Computed values

With DD-RSH-CAM, we obtain for the O_F defect (site 3 of 5) in HPb2PF10 (space group P-1, triclinic) (with 5% oxygen) a calculated gap between the highest occupied and lowest unoccupied levels of 6.583 eV, a net spin magnetization integrated over the cell of 1 μ_B and a largest local spin magnetic moment μ_spin of 0.806 μ_B. With LDA, we obtain for Ba2Ag2Cu2Se3S (space group Cm) (remark: doubtful: the cell and its end members may not have kept one structure) a ΔH_mix relative to BaAgCuSe2 (Cmme) and BaAgCuS2 (Cmme) of -2.849 meV/atom. With SG4, we obtain for a neutral Pt vacancy (7-fold site) in Ca3Pt7Zn2 (space group C2/m) (36-atom cell) an average DOS within approximately ±0.4 eV of the Fermi level of 0.502 states/eV per atom. With rVV10, we obtain for wurtzite zinc telluride a calculated largest energy gap near the Fermi level of 0.963 eV and a calculated gap between the highest occupied and lowest unoccupied levels of 0.963 eV. In experiments on ZnTe (P63mc), the band gap is 2.3 eV (nanostructure, micro-photoluminescence of single nanowires at room temperature). With LDA, we obtain for the (11-20) face of Zn2TlRbSb2 (space group P-3m1, trigonal) (4.5 Å thick film) a calculated direct band gap of 1.183 eV. With GGA-PBEsol, we obtain for the (1 0 0) face of PdSc3O (space group I4/mcm, tetragonal) (12.1 Å thick film) an average DOS within approximately ±0.2 eV of the Fermi level of 0.892 states/eV per atom. With LDA, we obtain for a sheet of HBiSe2O6 (space group Cc) (2 layers) (remark: doubtful) an EA of 2.8 eV. Calculations on the (1 1 0) face of InLaOSe2 (space group Aem2, orthorhombic) (5.3 Å thick film) with GGA-PBEsol yield an EA of 3.5 eV. Calculations on the (11-20) face of PbHgO3 (space group R-3, rhombohedral) (11.6 Å thick film) with LDA yield an EA of 6.7 eV. With r2SCAN+SOC, we obtain for the (001) surface of ScGe2 (space group Cmcm) (3.8 Å film) an average DOS within approximately ±0.2 eV of the Fermi level of 0.190 states/eV per atom. With HSE12, we obtain for Sn2Ag2SiGeSe8 (space group C2, monoclinic) a calculated energy gap of 0.0 eV. With rev-vdW-DF2, we obtain for the Pb_Cr defect in Cr2PdTe4 (space group I4_1/amd, tetragonal) (1 out of 8) an average DOS within approximately ±0.4 eV of the Fermi level of 0.514 states/eV per atom, a degree of spin polarisation around EF of 18.33 %, a net spin magnetization integrated over the cell of 16.95 μ_B and a largest local spin magnetic moment μ_spin of 2.839 μ_B. Calculations on the (11-20) face of Cu2Ni3Co (space group P3m1, trigonal) (6.2 Å thick film) with r²SCAN yield an E_surf of 2.3 J/m^2. With rVV10, we obtain for the (1 0 0) face of PtTe5 (space group P2/m, monoclinic) (10.2 Å thick film) a vacuum work function of 4.8 eV. Calculations on the Al_Fe defect (next to 8 Fe) in NiPtCo2Fe6 (space group P4mm, tetragonal) (with 8.33% aluminum) with GGA-PBEsol yield an average DOS within approximately ±0.4 eV of the Fermi level of 0.848 states/eV per atom, a degree of spin polarisation around EF of -50.89 %, a net spin magnetization integrated over the cell of 37.05 μ_B and a largest local spin magnetic moment μ_spin of 2.840 μ_B. Calculations on the (11-20) face of Al2InPSb2 (space group P3m1, trigonal) (10.7 Å thick film) with r2SCAN+SOC yield a calculated energy gap of 0.8 eV. Calculations on SnGeTe (space group P2_1/m, monoclinic) with rVV10 yield a K0 of 34 GPa. Calculations on InY4Se2S (space group I4/mmm, tetragonal) with WC (remark: doubtful: it includes the strain energy of another functional's geometry) yield a formation enthalpy of -1.6 eV per atom. With r²SCAN, we obtain for the neutral Vac_W defect in AgPt6W (space group P4/mmm, tetragonal) (periodic cell with 32 atoms) an average outward relaxation of the first-neighbor shell around the defect of -0.003 Å and a max. displacement of host atoms of 0.036 Å. Calculations on the (1 1 0) face of Au3Ca2Sr (space group P4/mmm, tetragonal) (10.3 Å thick film) with r2SCAN+SOC yield an average DOS within approximately ±0.2 eV of the Fermi level of 0.661 states/eV per atom. Calculations on the (1 1 0) face of GaZnMg4 (space group P4/mmm, tetragonal) (4.6 Å thick film) with PET-OMat-S (machine-learned potential) yield an E_surf of 0.6 J/m^2. With EAM (force field), we obtain for Au4Ta (space group I4/mmm, tetragonal) (remark: doubtful: it relaxed to a cell whose proportions differ from the given one's by over 8%) a cell volume per atom of 17 Å³/atom. Calculations on the (010) surface of Cd3ZnS3Te (space group Cm) (4.1 Å film) with GGA-PBEsol yield a calculated energy gap of 2.4 eV. Calculations on the (010) surface of MgY3Pd2CuAl2 (space group Amm2) (6.2 Å film) with r2SCAN+rVV10 yield an average DOS within approximately ±0.2 eV of the Fermi level of 0.692 states/eV per atom. Calculations on the Cd_W defect in scheelite-type barium tungstate (1 out of 8) with GGA-PBEsol (remark: doubtful: this method may have relaxed the cell to another structure than the given one) yield a calculated largest energy gap near the Fermi level of 2.629 eV and a calculated gap between the highest occupied and lowest unoccupied levels of 0.562 eV. Calculations on the neutral Vac_Sr defect in Pd4Sr2Ge3Si (space group P-4m2, tetragonal) (periodic cell with 30 atoms) with SOGGA yield an average DOS within approximately ±0.4 eV of the Fermi level of 0.533 states/eV per atom. With GGA-PBEsol, we obtain for the Co_Ir defect in D019 Ir3W (1 out of 18) an average DOS within approximately ±0.4 eV of the Fermi level of 0.584 states/eV per atom. With r2SCAN+rVV10, we obtain for the Fe_Zn defect in silver tetraiodozincate (space group Pmn2_1, orthorhombic) (1 out of 4) a net spin magnetization integrated over the cell of 4 μ_B and a largest local spin magnetic moment μ_spin of 3.492 μ_B. Calculations on an isolated sheet of γ′-gallium selenide (3L) with HSE06+D3 yield a VBM depth below vacuum of 5.9 eV. In experiments on GaSe (phase not stated), the ionisation energy is 5.4 eV. With r²SCAN, we obtain for InAl5Sb2As4 (space group Pm) a crystallographic density Dx of 4.243 g/cm³, a ⟨dNN⟩ of 2.515 Å, a cell length a of 7.234 Å, a unit cell dimension b of 4.185 Å, a lattice parameter c of 10.25 Å and a conventional-cell β of 90.10 degrees. Calculations on ZnVMg6O8 (space group P4/mmm, tetragonal) with B1WC yield a calculated largest energy gap near the Fermi level of 1.818 eV, a calculated gap between the highest occupied and lowest unoccupied levels of 1.284 eV and a largest local spin magnetic moment μ_spin of 2.603 μ_B. With optPBE-vdW, we obtain for MgAu5Al2 (space group Cmmm) a formation enthalpy of -0.3 eV per atom.